Simulation summary

crystal	space group	expt.	theory	elastic shear modulus [GPa]	Young modulus [GPa]	Poisson coefficient	mass density [g/cm^3]	bulk modulus [GPa]	elastic anisotropy (universal index)
Au2Ga2Mg	P6_3/mmc	-	DFT-r2SCAN	8.6	24.9	0.45	9.44	87.4	2.7
B2CoNiSc	I-4m2	-	DFT-r2SCAN	153	373	0.21	6.09	216	0.31
CrGa2InS6	C2/c	-	DFT-r2SCAN	38.2	98.4	0.29	4.07	76.9	0.33
C12H19Cl3O2	P21	-	r2SCAN+rVV10	5.7	14.2	0.25	1.46	9.5	1.5
Ba3GaO9Sn2	P-3m1	-	DFT-r2SCAN	79.4	203	0.28	6.96	151	0.02
Ni3TaZn2	P4/mmm	-	DFT-r2SCAN	69.7	186	0.33	10.9	186	2.0
Sc4HfAg3	P4/mmm	-	DFT-r2SCAN	34.9	92.0	0.32	6.82	84.6	0.77
LaRhSe	P3m1	-	DFT-r2SCAN	31.8	86.8	0.37	8.24	105	1.4
LaPt4Al	Cmmm	-	DFT-r2SCAN	58.1	157	0.35	14.3	171	1.0
AgPdZr4	Cmmm	-	DFT-r2SCAN	46.2	123	0.33	7.76	119	0.98
GdSb2	Cmce	-	r2SCAN+rVV10	35.6	90.2	0.27	7.95	62.8	0.86
ordered Ba0.25Sr2.75AlO4F	P422	-	DFT-r2SCAN	61.4	153	0.25	4.97	99.4	0.13
F6Sr2V	P2_1/c	-	r2SCAN+U	21.1	53.9	0.28	4.17	33.7	1.7
Ni3RuSc4	P4/mmm	-	DFT-r2SCAN	51.9	137	0.32	6.01	124	0.12
HfRh2Zn	P4/mmm	-	DFT-r2SCAN	84.0	221	0.31	12.4	199	0.45
AgBa2Sn4Zn3	P-4m2	-	DFT-r2SCAN	24.5	63.4	0.29	6.76	51.1	0.11
HfZrAs2	P-6m2	-	DFT-r2SCAN	71.7	182	0.27	8.65	130	0.94
AgGa4La2Zn3	P-4m2	-	DFT-r2SCAN	44.4	112	0.27	7.18	80.2	0.25
Ca3Mg7Ag4	C2/m	-	DFT-r2SCAN	13.6	36.9	0.36	3.60	41.8	4.6
CClLa2N3	Cmmm	-	DFT-r2SCAN	26.4	71.0	0.35	4.77	77.0	1.0
BMg2Ni6	Fm-3m	-	DFT-r2SCAN	64.8	172	0.33	6.79	166	0.18
CrIn3S6	R3	-	DFT-r2SCAN	34.0	90.3	0.33	4.68	86.2	0.20
Nb6PtRh	Pm-3	-	DFT-r2SCAN	90.6	238	0.31	10.3	215	0.49
C3Te2Y6	C2/m	-	DFT-r2SCAN	47.9	119	0.24	5.30	76.6	0.28
Co2Ge2Th	I4/mmm	-	DFT-r2SCAN	75.1	192	0.28	9.86	143	0.02
Ni3Zn2Ge	Cmmm	-	DFT-r2SCAN	42.2	117	0.38	8.90	167	10
post-perovskite magnesium metasilicate	-	bulk modulus 205.4 GPa (post-perovskite, zero-pressure value from equation-of-state fit to high-pressure data, laser-heated diamond anvil cell); MgSiO3 (Pbca): Poisson's ratio 0.215 (295 K, Voigt-Reuss-Hill average of measured elastic constants); MgSiO3 (enstatite, orthorhombic pyroxene): shear modulus 75.7 GPa (298 K, isotropic average); MgSiO3 (enstatite, orthorhombic, Pbca): density 3.2 g/cm³; MgSiO3 (phase not stated): Young's modulus 90 GPa (ceramic)	DFT-r2SCAN	130	326	0.26	4.10	223	1.3
HfTaW	Imma	-	DFT-r2SCAN	65.1	176	0.35	15.9	195	0.13
EuHgSn	P6_3mc	-	DFT-r2SCAN	29.0	72.4	0.25	9.43	45.7	0.47
α-HgI2	P42/nmc	shear modulus 5.85 GPa (tetragonal, 293 K, Hill average of single-crystal elastic constants, ultrasonic pulse), Poisson's ratio 0.328 (tetragonal, 293 K, Hill average from single-crystal constants, ultrasonic pulse), density 6.28 g/cm³ (α (red, tetragonal)), bulk modulus 15.08 GPa (tetragonal, 293 K, adiabatic, Hill average of single-crystal elastic constants, ultrasonic pulse)	r2SCAN+rVV10	5.4	14.5	0.34	6.25	14.7	1.9
AsMg2MnO6	P1	-	r2SCAN+U	100	253	0.26	4.65	175	0.19
Cs6GaSb3	P2_1/m	-	r2SCAN+rVV10	9.1	22.8	0.25	4.73	14.9	0.22